{"formula": "Na6CSe", "sg": "P-6m2", "case": "lattice parameters set to Na6CTe values", "xc": "PBEsol", "average DOS within approximately ±0.2 eV of the Fermi level [states/eV per atom]": 0.249}
{"formula": "In2AlGaMg2O8", "sg": "Pm", "case": "+1% uniaxial deformation along [001]", "xc": "PBE", "remark": "doubtful", "hole effective mass (harmonic mean over directions) [m_0]": 2.886}
{"formula": "CoPt3Si4", "sg": "Pm", "xc": "r²SCAN", "average volume per atom [Å³/atom]": 14.1}
{"formula": "InAl5P6", "sg": "Cm", "xc": "SevenNet-0 (machine-learned potential)", "average volume per atom [Å³/atom]": 21.6}
{"formula": "SnCd3Se2Te2", "sg": "C2/m", "case": "lattice parameters set to SnGe3Se2Te2 values", "xc": "r²SCAN", "mean nearest-neighbour (NN) spacing [Å]": 2.881, "avg. NN distance at the Cd site (6 neighbors) [Å]": 2.946}
{"formula": "BaSrO2", "sg": "P4/mmm", "xc": "PBE", "cell parameter a [Å]": 3.844, "unit-cell parameter c [Å]": 5.429, "crystallographic density Dx [g cm⁻³]": 5.320, "mean nearest-neighbour (NN) spacing [Å]": 2.714}
{"formula": "rock salt hafnium carbide", "sg": "Fm-3m", "case": "+1% uniaxial deformation along [001]", "xc": "PBEsol", "lowest zone-centre optic mode frequency (negative when imaginary) [cm-1]": 422.4}
{"formula": "K3Ta2NbO9", "sg": "P4/mmm", "xc": "vdW-DF", "me* [m_0]": 0.41}
{"formula": "KBaI2Br", "sg": "P4/mmm", "xc": "AM05", "remark": "doubtful", "hole effective mass (harmonic mean over directions) [m_0]": 1.623}
{"formula": "PbZnSSe", "sg": "P3m1", "xc": "vdW-DF2", "lowest zone-centre optic mode frequency (negative when imaginary) [cm-1]": 25.26}
{"formula": "Mg2ZnSe2S", "sg": "Cmc21", "xc": "PET-OMAD-S (machine-learned potential)", "ΔEf [eV per atom]": -1.09}
{"formula": "PNbS4", "sg": "Cm", "xc": "r2SCAN+D3(BJ)", "crystallographic density Dx [g cm⁻³]": 3.773, "mean nearest-neighbour (NN) spacing [Å]": 2.290, "cell parameter a [Å]": 12.82, "cell length b [Å]": 3.218, "unit-cell parameter c [Å]": 5.438, "lattice angle β of the conventional cell [deg]": 98.47}
{"formula": "Nb2Ru3Co3", "sg": "P-4m2", "case": "-1% uniaxial deformation along [100]", "xc": "RPBE", "calculated bandgap [eV]": 0.00}
{"formula": "InGaN2", "sg": "R3m", "xc": "CHGNet 0.3.0 (machine-learned potential)", "lowest zone-centre optic mode frequency (negative when imaginary) [cm-1]": 85.25}
{"formula": "Sc3AlB2N6", "sg": "Cm", "xc": "rev-vdW-DF2", "me* [m_0]": 1.84}
{"formula": "Sr2HfTiO6", "sg": "I4/m", "xc": "PBEsol", "remark": "doubtful", "me* [m_0]": 0.76}
{"formula": "Ga2PAs", "sg": "P3m1", "xc": "GFN1-xTB (tight binding)", "average volume per atom [Å³/atom]": 23.2}
{"formula": "PtNiAs", "sg": "P4/nmm", "xc": "PBEsol", "crystallographic density Dx [g cm⁻³]": 12.99, "mean nearest-neighbour (NN) spacing [Å]": 2.407, "cell parameter a [Å]": 3.738, "unit-cell parameter c [Å]": 6.016, "avg. NN distance at the Pt site (13 neighbors) [Å]": 2.873}
{"formula": "Mo4S3Se3Te2", "sg": "Pm", "xc": "HSE06", "calculated bandgap [eV]": 1.00}
{"formula": "wurtzite aluminum arsenide", "sg": "P63mc", "observed": "AlAs (F-43m): shear modulus 44 GPa, Young's modulus 116 GPa", "xc": "GFN1-xTB (tight binding)", "G_Hill [GPa]": 27.42, "VRH-averaged elastic modulus E [GPa]": 72.39, "single-crystal elastic constant C11 [GPa]": 106.0, "single-crystal elastic constant C12 [GPa]": 54.07, "single-crystal elastic constant C13 [GPa]": 37.43, "single-crystal elastic constant C33 [GPa]": 134.2}
{"formula": "WVS2Te2", "sg": "P3m1", "case": "+4.5% (0001) biaxial strain", "xc": "PBE", "total magnetic moment per atom [μB per atom]": 0.12}
{"formula": "LaMnO3 (lanthanum manganite)", "sg": "Pnma", "observed": "ordered moment 3.7 μB (for Mn)", "xc": "r²SCAN", "average DOS within approximately ±0.4 eV of the Fermi level [states/eV per atom]": 0.114, "spin polarization around the Fermi energy [%]": 99.92, "max. atomic spin moment ms [μB]": 3.763}
{"formula": "CsCl-type LiHg", "sg": "Pm-3m", "case": "+0.75% uniaxial strain along [110]", "observed": "unstrained LiHg (Pm-3m): volume 17.76 Å³/atom (diffraction)", "xc": "PET-OMat-S (machine-learned potential)", "average volume per atom [Å³/atom]": 18.6}
{"formula": "InGa3Al2N6", "sg": "P3m1", "case": "-1% (11-20) biaxial strain", "xc": "PET-MAD-S 1.6 (machine-learned potential)", "energy difference ΔE with respect to the unstrained lattice [meV per atom]": 2.696, "average of the two in-plane principal stresses (tension taken as positive) [GPa]": -3.701}
{"formula": "Pb2SbTaO6", "sg": "Amm2", "xc": "PBEsol", "hole effective mass (harmonic mean over directions) [m_0]": 0.480}
{"formula": "Co3Ge2", "sg": "P-6m2", "case": "+1.5% uniaxial deformation along [0001]", "xc": "CHGNet 0.3.0 (machine-learned potential)", "energy difference ΔE with respect to the unstrained lattice [meV per atom]": 1.565, "tension-positive uniaxial stress [GPa]": 2.481}
{"formula": "CsH2SbO4", "sg": "P21", "case": "-0.75% (001) biaxial strain", "xc": "mBJ", "me* [m_0]": 1.02}
{"formula": "AuAg", "sg": "Pm", "observed": "Ag0.5Au0.5 (alloy, Fm-3m): formation enthalpy -0.95 kcal/mol (solid solution)", "xc": "r²SCAN", "remark": "doubtful: it includes the strain energy of another functional's geometry", "ΔEf [eV per atom]": -0.05}
{"formula": "Sn3SiO8", "sg": "Cmmm", "case": "+3% (100) biaxial strain", "xc": "PBE+D3(BJ)", "average volume per atom [Å³/atom]": 11.9}
{"formula": "Sn7S2Se5", "sg": "R-3m", "xc": "MACE-MPA-0 (machine-learned potential)", "B0 [GPa]": 50}
{"formula": "In2WO6", "sg": "P42/mnm", "case": "under biaxial strain of +2% in the (001) plane, other dimensions fixed", "xc": "HSE06+D3(BJ)-ATM", "calculated minimum direct band gap [eV]": 2.858}
{"formula": "Sc2In2GaN5", "sg": "R3m", "case": "+0.5% (0001) biaxial strain", "xc": "PBEsol", "me* [m_0]": 0.35}